[r²SCAN] Cu2Al2S3Te in C2, iodine substituting for sulfur (IS) (site 1 of 2), 1 in 12: cell parameter a = 12.20 Å, length of lattice vector b = 5.513 Å, cell length c = 5.539 Å, ⟨d_NN⟩ (dopant site, 4-fold coordination) = 3.192 Å, relative change in volume per atom = 3.227 %
[GGA-PBEsol] niobium gallium antimonide (Nb4GaSb2) in I4/mcm: electronic DOS in a window of about ±0.4 eV centered on the Fermi energy = 0.480 states/eV per atom, modulus of rigidity (Hill average) = 80.96 GPa, Hill-averaged Young's modulus = 202.8 GPa, elastic tensor component C11 = 219.6 GPa, elastic tensor component C12 = 93.52 GPa, elastic tensor component C13 = 76.53 GPa
[SevenNet-0 (machine-learned potential)] scandium indium oxide (Sc4In2O) in I4/mmm (remark: doubtful: it relaxed to a cell whose proportions differ from the given one's by over 8%): bulk elastic modulus = 78 GPa
[AM05] α-B in R-3m, Ge substituting for B (6-fold site), 1 in 48: calculated largest energy gap near the Fermi level = 1.019 eV, calculated energy gap between occupied and unoccupied states = 0.000 eV; vs lab value: undoped B (phase not stated): band gap 1.5 eV (300 K)
[r²SCAN+D3(BJ)] tantalum tungsten rhenium selenide (TaW2ReSe8) in Pmm2: ρ = 9.221 g/cm³, average nearest-neighbour interatomic distance = 2.528 Å, cell parameter a = 3.359 Å, length of lattice vector b = 12.70 Å, cell length c = 5.769 Å, mean nearest-neighbour (NN) distance of tungsten for a coordination number of 6 = 2.537 Å
[r²SCAN] Sc3Ni3LiZn2Al3 in Imm2: ρ = 5.037 g/cm³, average nearest-neighbour interatomic distance = 2.640 Å, cell parameter a = 4.333 Å, length of lattice vector b = 13.04 Å, cell length c = 6.182 Å, mean nearest-neighbour (NN) distance of zinc for a coordination number of 8 = 2.672 Å
[HSEsol] cadmium mercury zinc sulfide (Cd2HgZn2S5) in Cm, (010) face, 4.0 Å film: conduction band minimum below the vacuum level = 3.5 eV
[GGA-PBEsol] PtNi3Al4 intermetallic in I4/mmm, (100) face, 8.2 Å film: work function = 4.8 eV
[GGA-PBEsol] φ-AgIn2 in I4/mcm, Cu substituting for Ag, 1 in 8: electronic DOS in a window of about ±0.4 eV centered on the Fermi energy = 0.375 states/eV per atom
[r²SCAN+rVV10+SOC] Pt5Al intermetallic in P4/mmm, (110) face, 9.8 Å film: electronic DOS in a window of about ±0.2 eV centered on the Fermi energy = 0.991 states/eV per atom
[GGA-PBEsol] MoCo4Pt in F-43m, V substituting for Mo, 1 in 4 (remark: doubtful): cell parameter a = 6.525 Å, ⟨d_NN⟩ (dopant site, 16-fold coordination) = 2.729 Å, relative change in volume per atom = 0.049 %
[GGA-PBEsol] magnesium zinc oxide (MgZn7O8) in I-4m2, gallium substituting for zinc (GaZn) (site 2 of 2), 1 in 14: cell parameter a = 6.468 Å, cell length c = 9.122 Å, ⟨d_NN⟩ (dopant site, 4-fold coordination) = 1.890 Å, relative change in volume per atom = 0.687 %
[PET-OMat-S (machine-learned potential)] HfZrO2Se2 in Pmm2, neutral hydrogen in an interstitial position (H_i), 24-atom cell, from the pure elements: defect formation energy = -0.1 eV
[GGA-PBEsol] NaCl-type tin selenide: bulk elastic modulus = 55 GPa; vs lab value: SnSe (GeS-type orthorhombic (Phase I), Pnma): bulk modulus 39.8 GPa (powder, 300 K, EOS fit to synchrotron XRD P-V data)
[GGA-PBEsol] europium in P63/mmc: average Fermi velocity = 2.421 10⁵ m/s, spin polarization ratio near the Fermi energy = 41.26 %, largest single-site spin moment (m_max) = 7.309 Bohr magnetons; vs lab value: Eu (Im-3m): ordered moment 5.9 μB (for Eu, average atomic moment, neutron diffraction)
[PBEsol+DMFT] Ti4V2C3N3 in P3m1, oxygen substituting for nitrogen (O_N) (site 2 of 3), 11.1% O: largest long-lived d-shell local moment in the paramagnetic state = 0.268 Bohr magnetons, maximum equal-time d-shell moment = 1.772 Bohr magnetons